GeMoSi₃W [P4mm], +1% isotropic strain within the (001) plane | DFT-LDA | density of states within about 0.2 eV of the Fermi level: 0.113 states/eV per atom | energy relative to the unstrained cell: 4.130 meV/atom | mean in-plane stress, positive in tension: 4.874 GPa
CaCdMg₂Te₄ [Cm] | PW91 | theoretical smallest direct gap: 1.779 eV
KBiF6 [P42/mcm], at 2 GPa | GGA-PBEsol | volume: 16 Å³/atom; vs measured: KBiF6 (P-4c2) at ambient pressure: volume = 17.33 Å³/atom (diffraction)
MoSi₄Ti [Amm2], -1.2% isotropic strain within the (100) plane | GGA-PBEsol | longest distance from Mo to its first shell of neighbours: 2.843 Å | strain normal to the (100) plane: 1.708 %
BiSbTe₃ [Immm] | GGA-PBE | volume: 33 Å³/atom
MoCrS4 [P-6m2], +2.4% biaxial strain in the (0001) plane, other dimensions held | SevenNet-0+D3(BJ) (machine-learned potential) (remark: without LO-TO splitting) | highest zone-center phonon frequency: 422 cm-1
rammelsbergite (NiAs2) [Pnnm] | PET-OMat-S (machine-learned potential) | volume: 17 Å³/atom; vs measured: volume = 16.29 Å³/atom (diffraction)
Ge₃Si₂Sn [Cc], +1.5% (001) biaxial strain, out-of-plane dimension fixed | HSE06@PBE | theoretical smallest direct gap: 0.763 eV
hexagonal lanthanum oxide, -1% isotropic strain within the (0001) plane | GW (G0W0 from PBE) (remark: doubtful: the step to a band edge, which was taken from another method's bands, may not hold here) | theoretical smallest direct gap: 5.324 eV; vs measured: La2O3 (C-form, Ia-3): optical gap = 5.6 eV (film, onset of strong absorption, UV absorption edge)
Ga₃In₂N₅ [R3m] | mBJ | theoretical band gap: 1.3 eV; vs measured: Ga3In2N5 (alloy, P63mc): band gap = 2.05 eV (film, optical transmission)
LiTlF4 [R-3m] | GGA-PBE | formation energy: -2.1 eV/atom
zirconium trichloride (ZrCl₃) [P6₃/mcm], uniaxial [1-100] strain of +0.75% | PBE+D3(BJ) | lattice constant a: 6.363 Å | lattice constant c: 6.006 Å | density: 3.130 g/cm³ | mean distance to the nearest neighbour: 2.544 Å | shortest distance from Zr to its first shell of neighbours: 2.544 Å | longest distance from Zr to its first shell of neighbours: 2.545 Å; vs measured: unstrained ZrCl3 (phase not stated): density = 3 g/cm³ (291 K); unstrained ZrCl3 (β-TiCl3 type, P63/mcm): a = 6.36 Å (X-ray diffraction)
Ge3Si5 [Pmm2] | GW (G0W0 from PBE) | theoretical band gap: 0.9 eV
AgKSc₂Te₄ [P2/m] | GGA-PBEsol | hole mass (harmonic mean over directions): 0.236 m_e
strontium subnitride (Sr₂N) [R-3m], uniaxial [0001] strain of -0.5% | GGA-PBEsol | lattice constant c: 20.56 Å; vs measured: unstrained Sr2N (anti-CdCl2 type, R-3m): a = 3.857, c = 20.696 Å (neutron powder diffraction)
cobalt antimony sulfide (CoSbS) [P2₁3], -1.6% isotropic strain within the (001) plane | GGA-PBEsol | theoretical band gap: 0.5 eV; vs measured: unstrained CoSbS (phase not stated): band gap = 0.69 eV (from high-temperature resistivity, resistivity Arrhenius fit)
CoFeGe₂Mn₂ [P-6m2] | GGA-PBEsol | theoretical band gap: 0.0 eV
SSeZr [P2/m] | optB88-vdW | volume: 24 Å³/atom
LaGaAs [I-4m2], -3% biaxial strain in the (100) plane, other dimensions held | PET-OMat-S (machine-learned potential) | energy relative to the unstrained cell: 20.61 meV/atom | mean in-plane stress, positive in tension: -4.799 GPa
PtAg2NiSi4 [Pm] | MACE-MPA-0 (machine-learned potential) (remark: without LO-TO splitting) | highest zone-center phonon frequency: 351 cm-1
CuO₆Zn₅ [P3m1] | vdW-DF-C09 (remark: doubtful) | density of states within about 0.4 eV of the Fermi level: 0.251 states/eV per atom
C₆GeSi₅ [P3m1], under uniaxial strain of +3% in the [11-20] direction, other dimensions fixed | GGA-PBE | mean electron effective mass: 0.40 m_e
NaO₂STa [P4/mmm], -2% isotropic strain within the (110) plane | MACE-MPA-0+D3(BJ) (machine-learned potential) | energy relative to the unstrained cell: 10.09 meV/atom | mean in-plane stress, positive in tension: -5.387 GPa
tetragonal barium peroxide, uniaxial [110] strain of +1.5% | GGA-PBEsol | volume: 17 Å³/atom; vs measured: unstrained BaO2 (I4/mmm): volume = 16.33 Å³/atom (diffraction)
Mo₄V [Fmmm] | PET-OMAD-S (machine-learned potential) | shear modulus (Hill average): 85.47 GPa | Young's modulus (Hill average): 229.5 GPa
CNa₂SeZn₂ [P4mm], uniaxial [110] strain of +1.5% | GGA-PBEsol | volume: 18 Å³/atom
marcasite-type RuAs2 [Pnnm], +1.5% uniaxial strain along [010] | SevenNet-l3i5 (machine-learned potential) (remark: without LO-TO splitting) | highest zone-center phonon frequency: 292 cm-1
MoSeTe, ultrathin sheet | GGA-PBE (remark: doubtful) | ionization energy: 4.8 eV
CoNiRuSi₆ [I4mm] | SevenNet-0 (machine-learned potential) | shear modulus (Hill average): 13.70 GPa | Young's modulus (Hill average): 39.93 GPa | elastic constant C11: 168.2 GPa | elastic constant C12: 138.1 GPa | elastic constant C13: 152.4 GPa | elastic constant C33: 185.6 GPa
GeSiW [I4mm], +1.5% isotropic strain within the (001) plane | r²SCAN | density of states within about 0.2 eV of the Fermi level: 0.112 states/eV per atom
Li2SbOF5 [P31] | HSE06@PBE | theoretical smallest direct gap: 4.484 eV
LiNO3 [R-3c], +2.25% uniaxial strain along [11-20], other dimensions held | GGA-PBEsol | energy relative to the unstrained cell: 0.877 meV/atom | uniaxial stress, positive in tension: 2.089 GPa